Simulation summary

HSE12s gives the cadmium zinc selenide CdZnSe2 (No. 26) a lowest ω_opt(Γ) (< 0 if imaginary) of 40.34 cm^-1. DFT (r2SCAN) predicts that In5P2Sb3 (No. 119) has a lowest ω_opt(Γ) (< 0 if imaginary) of 36.01 cm^-1. B1WC gives potassium tribromide (No. 2) a volume per atom of 38.7 Å^3/atom. hybrid DFT (HSE06) gives the rhodium scandium aluminum sulfide RhScAl2S6 (No. 148) an E_form of -1.21 eV atom⁻¹. hybrid DFT (HSE06) predicts that SrAlSn (P-6m2) (remark: without LO-TO splitting) has a highest phonon wavenumber at q = 0 (without LO–TO splitting) of 329 cm^-1. DFT (PBEsol) gives intermetallic Co2AgAl (No. 156) (uniaxial strain ε = +2% along [1-100]) a volume per atom of 13.2 Å^3/atom. DFT (r2SCAN) gives gamma-magnesium silver antimonide a cell length a of 6.506 Å, a volumetric mass density of 6.126 g cm⁻³, a mean nearest-neighbor separation of 2.817 Å and an average distance from Ag to its 8 nearest neighbors of 2.817 Å. DFT (PBEsol) gives intermetallic TaNi6Sn (No. 123) ((110) in-plane biaxial strain of -1%) a volume per atom of 12.0 Å^3/atom. DFT (r2SCAN) predicts that intermetallic V5Fe2Ru (No. 65) (remark: doubtful: the cells may be in different spin or electronic states, so their differences needn't come from the stated change) has a DOS within ~0.4 eV of EF of 0.760 states/eV per atom, an ω_max(Γ) of the simulation cell of 310.7 cm^-1 and an enthalpy of mixing ΔH_mix from the Cmmm end members V5Ru3 and V5Fe3 of 3.077 meV per atom. Experimentally, BaO2 (I4/mmm) has a volume of 16.52 Å³/atom (diffraction). DFT (PBEsol) gives BaO2 (Immm) a volume per atom of 17.8 Å^3/atom. MS2 predicts that intermetallic MgZrIrIn (No. 216) (uniaxial strain ε = +3% along [110]) has a volume per atom of 17.9 Å^3/atom. PET-OMAD-S (machine-learned potential) gives AgAuBa2Lu2Se2Te4 (No. 38) an incompressibility of 42 GPa. r²SCAN+D3(BJ) gives the indium gallium aluminum arsenide InGa3AlAs5 (No. 160) a volume per atom of 23.6 Å^3/atom. HISS gives the barium lead tungsten oxide BaPbWO6 (No. 149) (under an applied pressure of 2 GPa) a calculated bandgap energy of 3.32 eV. DFT (r2SCAN) gives AgK2O4Sb (No. 82) ((001) in-plane biaxial strain of +1%) (remark: doubtful) a mean electronic dielectric constant ε∞ of 3.301 and a directionally averaged long-wavelength refractive index of 1.817. hybrid DFT (HSE06) predicts that CuNbVO6 (P1) has an E_form of -2.14 eV atom⁻¹. DFT (r2SCAN) predicts that the indium gallium aluminum nitride InGaAl2N4 (No. 111) (under an applied pressure of 10 GPa) has a lowest ω_opt(Γ) (< 0 if imaginary) of 160.8 cm^-1, an isotropic average of the lattice thermal conductivity tensor at room temperature of 113.0 W/(m K), a 300 K lattice thermal conductivity (LTC) transverse to the c axis of 122.5 W/(m K), a κL along the c axis at room temperature of 93.91 W/(m K) and an average κL at room temperature (isotopically pure) of 116.3 W/(m K). HISS predicts that As2BaMg2Sb2Sr3 (No. 8) has an incompressibility of 38 GPa. DFT (PBEsol) predicts that the beryllium mercury telluride BeHg3Te4 (No. 115) has an incompressibility of 46 GPa. In the lab, CuAlO2 (delafossite, R-3m) shows a thermal conductivity of 3.5 W/(m K) (298 K, bulk material) and a thermal conductivity of 3.5 W/(m K) (298 K). DFT (PBEsol) gives 2H-copper aluminum oxide (No. 194) an isotropic average of the lattice thermal conductivity tensor at room temperature of 61.04 W/(m K), a 300 K lattice thermal conductivity (LTC) transverse to the c axis of 54.24 W/(m K), a κL along the c axis at room temperature of 74.66 W/(m K) and an average κL at room temperature (isotopically pure) of 61.88 W/(m K). HISS predicts that intermetallic BaScGa (No. 129) (remark: without LO-TO splitting) has a highest phonon wavenumber at q = 0 (without LO–TO splitting) of 207 cm^-1. r²SCAN+rVV10 predicts that the cadmium nickel tin selenide CdNiSnSe4 (No. 82) (remark: not the ground state; doubtful: the run may have ended in a false, metastable or unconverged electronic or spin state) has a DOS within ~0.2 eV of EF of 0.512 states/eV per atom and a near-EF spin polarization of -99.36 %. DFT (r2SCAN) predicts that AgCdCuS3SeSn (No. 1) ((010) in-plane biaxial strain of -3%) has a lowest ω_opt(Γ) (< 0 if imaginary) of 39.35 cm^-1. AK13 gives Al2Ga2GeO8 (No. 12) a me* of 0.42 mₑ. BEEF-vdW predicts that Ti6SeO5 (P-62m) has an E_form of -2.02 eV atom⁻¹. WC gives intermetallic TiAuZnIn (No. 216) a calculated bandgap energy of 0.00 eV. SevenNet-0 (machine-learned potential) predicts that the magnesium zinc oxide Mg3ZnO4 (No. 47) has an E_form of -2.39 eV atom⁻¹. PBEsol+U gives Eu2O2Se (No. 164) a net magnetic moment μ of 2.40 Bohr magnetons per atom. DFT (r2SCAN) predicts that the aluminum indium selenide Al3InSe4 (No. 221) (uniaxial strain ε = +0.8% along [110]) has a lowest ω_opt(Γ) (< 0 if imaginary) of 15.06 cm^-1. HSEsol gives the silver lithium copper bromide AgLiCu2Br4 (No. 23) (with the lattice vectors of KLiCu2Br4) (remark: without LO-TO splitting) a highest phonon wavenumber at q = 0 (without LO–TO splitting) of 268 cm^-1. OFR2 predicts that Sc2TiAlO (P4/mmm) has an E_form of -1.41 eV atom⁻¹. r²SCAN+D3(BJ) predicts that the strontium palladium platinum oxide Sr2PdPtO6 (No. 149) has a volume per atom of 15.1 Å^3/atom.